First-principles data

When ordered CdSe$_{0.5}$Te$_{0.5}$ in P3m1 is calculated with GGA-PBEsol (remark: doubtful: the gap is so narrow that the bands may be crossed or inverted), the computed bandgap energy is 0.12 eV.

We ran r²SCAN on a sheet of Sn2PtSSe5 in Cm (2 layers) and found that its computed bandgap energy is 0.95 eV.

When a (11$\bar{2}$0)-oriented intermetallic AgAl surface in R$\bar{3}$m (10.4-Å-thick slab) is calculated with r2SCAN+SOC, the electron work function is 4.27 eV.

When the (100) surface of Mg2CdHg2S5 in I-4m2 (6.1 Å film) is calculated with DFT-LDA (remark: doubtful: the cells may differ in a second way, such as a distortion that only some of them made, so their differences needn't come from the stated change), the computed minimum direct band gap is 1.404 eV.

We ran LDA+SOC on intermetallic Au$_{5}$CuSn$_{6}$ in R$\bar{3}$ and found that its DOS within ~0.4 eV of E$_{F}$ is 0.356 states/eV per atom.

We ran GGA-PBEsol on the (001) surface of orthorhombic NiGe in Pnma (11.5 Å film) and found that its surface energy σ is 1.64 J/m2.

When a slab model of the (10$\bar{1}$0) surface of cobalt metal (thickness ~11 Å, Fe replacing the outermost Co atoms) is calculated with GGA-PBE, the electron work function is 4.54 eV.

When the (110) surface of Sc2InN3 in I4/mmm (6.9 Å film) is calculated with PET-OMat-S (machine-learned potential), the surface energy σ is 0.94 J/m2.

We ran GGA-PBE on the $\mathrm{v_{C}}^{0}$ defect (site 1 of 3) in ordered Hf$_{0.8}$Zr$_{0.2}$C in R$\bar{3}$m (30-atom host supercell) and found that its DOS within ~0.4 eV of E$_{F}$ is 0.154 states/eV per atom.

We ran HSE06@PBE on a (001)-oriented α-cristobalite silicon(IV) oxide surface (10.6-Å-thick slab) and found that its ionization energy is 9.52 eV. As measured, SiO2 (amorphous) has an ionisation energy of 9.4 eV.

We ran rev-vdW-DF2 on a (100)-oriented ordered Sn$_{0.25}$Si$_{0.75}$ surface in C2/m (13.2 Å film with H-terminated surfaces) and found that its electron affinity χ is 3.94 eV.

When SrPd$_{2}$Ge$_{2}$ (strontium palladium germanide) in I4/mmm is calculated with optB88-vdW, the computed bandgap energy is 0.00 eV. In experiments on SrPd2Ge2 (I4/mmm), the band gap is 0 eV (a metal, no gap).

We ran DFT-LDA on lithium digermanate in Ccc2 and found that its V/N is 12.1 Å^3/atom.

When the (010) surface of PbSi2Ge3 in Imm2 (18.4 Å film) is calculated with GGA-PBEsol, the electron work function is 4.69 eV.

We ran GGA-PBE on a (001)-oriented La$_{2}$SO$_{6}$ surface in C2/c (12.1-Å-thick slab) and found that its computed minimum direct band gap is 3.978 eV. In the lab, bulk La2SO6 (monoclinic, C2/c) shows a band gap of 5.3 eV.

We ran LDA+U on a (11$\bar{2}$0)-oriented nickel(II) metaphosphate surface in P$\bar{3}$1m (9.0-Å-thick slab) (remark: not the ground state) and found that its largest local magnetic moment (spin contribution) is 1.734 μB.